Crystal & Space group & System & Functional & Remark & Highest-frequency Γ mode without LO–TO splitting [1/cm] & measured \\
\hline
LuAl2N3 & Imm2, No. 44 & - & SevenNet-0+D3(BJ) (machine-learned potential) & without LO-TO splitting & 701 & - \\
Cd2HgZnTe4 & P3m1 & +6.75% shear strain between [0001] and [11-20] & DFT (r2SCAN) & without LO-TO splitting & 176 & - \\
Cu3Sc3SiSe8 & P-4 & -1.2% biaxial strain in the (001) plane & PET-OMAD-S (machine-learned potential) & without LO-TO splitting & 403 & - \\
SrLa2ZrO6 & R3 & - & DFT (PBEsol) & without LO-TO splitting & 613 & - \\
SrZnO2 & R-3m, No. 166 & under biaxial strain of +1% in the (10-10) plane & r2SCAN+D4 & without LO-TO splitting & 762 & - \\
Ba3S2Te & P-3m1, No. 164 & - & DFT (r2SCAN) & without LO-TO splitting & 221 & - \\
Ca2CdO3 & Immm, No. 71 & - & SevenNet-l3i5 (machine-learned potential) & without LO-TO splitting & 667 & - \\
CaCdSn & P6_3mc, No. 186 & - & WC & without LO-TO splitting & 207 & - \\
Ca2PbSb2 & Immm & - & MACE-MPA-0 (machine-learned potential) & without LO-TO splitting & 162 & - \\
A15 V3Ge & Pm-3n & -1% uniaxial strain along [001] & hybrid DFT (HSE06) & without LO-TO splitting & 301 & - \\
ZnPd3 & I4/mmm, No. 139 & - & DFT (PBEsol) & without LO-TO splitting & 225 & - \\
Co6Zn3Si2Ge & Cmmm, No. 65 & under biaxial strain of -1% in the (001) plane & DFT (PBEsol) & without LO-TO splitting & 391 & - \\
Pt2Ni2CuRu3 & Fmmm, No. 69 & - & PET-MAD-S 1.6 (machine-learned potential) & without LO-TO splitting & 264 & - \\
Lu2TaBiO8 & C2, No. 5 & - & DFT (PBEsol) & without LO-TO splitting & 772 & - \\
LiIrO2 & P-3m1, No. 164 & - & DFT (r2SCAN) & without LO-TO splitting & 517 & - \\
BeZnSe2 & P-4m2, No. 115 & - & DFT (PBEsol) & without LO-TO splitting & 516 & - \\
Ca2SrTi2O7 & I4/mmm, No. 139 & in the unit cell of Ca2SrHf2O7 & DFT (PBEsol) & without LO-TO splitting & 628 & - \\
PdCu7 & Fm-3m, No. 225 & - & GFN1-xTB (tight binding) & without LO-TO splitting & 177 & - \\
spinel Ni2GeO4 & - & - & rigid-ion Morse (force field) & without LO-TO splitting & 890 & - \\
3C-SiC & - & under biaxial strain of -0.5% in the (111) plane & CAM-B3LYP & without LO-TO splitting & 829 & unstrained SiC (3C (zinc blende), F-43m): highest zone-centre phonon = 797.5 cm⁻¹ (292 K, FTIR reflectance) \\
ordered Ga0.25Al0.75As & P-43m, No. 215 & under biaxial strain of +3% in the (001) plane & DFT (r2SCAN) & without LO-TO splitting & 372 & - \\
ordered HgS0.5Se0.5 & P3m1, No. 156 & - & DFT (r2SCAN) & without LO-TO splitting & 240 & - \\
ordered SnS0.4Se0.4Te0.2 & R3m, No. 160 & in the unit cell of Pb5S2Se2Te & PET-OMat-S (machine-learned potential) & without LO-TO splitting & 199 & - \\
TiNb3Mo2C3 & P3m1, No. 156 & - & DFT (PBEsol) & without LO-TO splitting & 656 & - \\